DFT results

| Formula | Symmetry | Case | Theory | Mean atomic volume [Å³/atom] | observed |
|---|---|---|---|---|---|
| Na₄Mg₃Nb₂O₁₀ | P1 | - | r²SCAN | 11.7 | - |
| TmRu₃B₂ | P6/mmm | - | r²SCAN | 12.9 | volume 12.97 Å³/atom (diffraction) |
| YbAu₄ | I4/m | - | PBE | 19.6 | volume 18.13 Å³/atom (diffraction) |
| Bi₂S₁₁ | P-1 | - | r²SCAN | 27.5 | - |
| Tl₄PbTe₃ | I4/mcm | - | PBE | 34.1 | volume 31.96 Å³/atom (diffraction) |
| ReO₂ | Fm-3m | - | PBE | 9.8 | ReO2 (Pbcn): volume 10.41 Å³/atom (diffraction) |
| LuZrCl₇ | P2₁/m | - | PBE | 36.9 | - |
| CoFe₅O₈ | R-3m | - | r²SCAN | 10.3 | - |
| CsTlO | C2/m | - | r2SCAN+rVV10 | 27.4 | - |
| CsCo₂O₄ | I-4 | - | r2SCAN+U | 19.3 | - |
| Al2VO4(PO4) | I-4 | - | r2SCAN+U | 17.3 | - |
| YFe₄B₄ | P4₂/nmc | - | r²SCAN | 10.1 | - |
| Li6LuSb3 | R-3m | - | r2SCAN+rVV10 | 19.1 | - |
| BaBi₂ | P2₁/m | - | r²SCAN | 38.5 | - |
| Ni3B2 | C2/c | - | r²SCAN | 8.7 | - |
| KSbSiS₄ | P2₁ | - | PBE | 28.4 | - |
| SrZnCl4 | I41/a | - | r²SCAN | 25.4 | - |
| LiSr₂TcO₆ | I4/m | - | PBE | 12.4 | - |
| K₂Sb₂Si₅O₁₆ | P1 | - | r²SCAN | 10.5 | - |
| K2Li4S3 | I4/mmm | - | r²SCAN | 19.4 | - |
| β-PbO₂ | - | - | r²SCAN | 14.1 | volume 13.88 Å³/atom (diffraction) |
| Ca₇Ge | Cmcm | - | PBE | 37.9 | - |
| ScCuGe | P63mc | - | PBE | 16.6 | - |
| InSeCl | P3m1 | - | r2SCAN+rVV10 | 26.5 | - |
| Mn₄O₃(AsO₄)₂ | P-1 | - | r2SCAN+U+rVV10 | 11.2 | - |
| LiLu₂SbO₆ | R3 | - | HSE06 | 12.6 | - |
| FeAl₃O₆ | Pc | - | r²SCAN | 8.9 | - |
| LaCo₄B | Cmmm | non-spin-polarized | r²SCAN | 12.5 | - |
| Mg2Pd2Sn | P-3m1 | - | r²SCAN | 19.2 | - |
| Y₂Au₅In | R-3m | - | r²SCAN | 20.5 | - |
| NaBF₄ | I4₁/a | - | r²SCAN | 10.6 | NaBF4 (Cmcm): volume 12.11 Å³/atom (diffraction) |
| Gd₂Ru₆BC | Fm-3m | - | r²SCAN | 14.5 | - |